Simulation summary

AgLaTiO4 (P4/nmm) / GGA-PBEsol / volume per atom: 13.7 A^3/atom; vs experimental value: volume = 13.31 Å³/atom (diffraction)
KCuCl2 (I-42d) / r²SCAN / directionally averaged hole effective mass (harmonic mean): 2.121 m₀
wurtzite aluminium phosphide, -1.6% equibiaxial strain in (0001) / PET-OMat-S (machine-learned potential) / E_strained − E_unstrained: 6.552 meV/atom / average in-plane stress (σxx + σyy)/2 (tensile > 0): -3.183 GPa
Sr2NbO4 (I4/mmm), pressure: 5 GPa / MACE-MPA-0 (machine-learned potential) / volume per atom: 14.4 A^3/atom
LaRhTe (F-43m) / RPA@r2SCAN / enthalpy of formation: -1.17 eV per atom
BaAu2GeSe4 (I222) / r²SCAN / mass density: 6.711 g cm⁻³ / mean nearest-neighbour (NN) spacing: 2.530 Å / length of lattice vector a: 6.699 Å / b-axis lattice constant: 8.097 Å / c-axis length: 8.391 Å / average distance from the Ge site to its 4 nearest neighbors: 2.388 Å
K2NaOI (P4/mmm) / SevenNet-l3i5 (machine-learned potential) / Hill shear modulus: 12.89 GPa / modulus of elasticity (Hill average): 30.57 GPa / elastic tensor component C11: 33.24 GPa / elastic tensor component C12: 4.31 GPa / elastic tensor component C13: 8.65 GPa / elastic tensor component C33: 37.22 GPa
Ba2AsTaO6 (Fm-3m) / HSE06 / calculated electronic band gap: 3.36 eV